Computed values

## NiCo2HfSi5 (P3m1)
r2SCAN meta-GGA results
mean atomic volume: 14 Å³/atom

## ZnHgPbTe3 (I4mm), at 1 GPa
PET-MAD-S 1.6 (machine-learned potential) results
mean atomic volume: 29 Å³/atom

## PdV3 (Pm-3m)
AM05 results
mean atomic volume: 13 Å³/atom
observed: PdV3 (Pm-3n): volume 14.07 Å³/atom (diffraction)

## Pd3Ir (P63/mmc)
r2SCAN meta-GGA results
mean atomic volume: 15 Å³/atom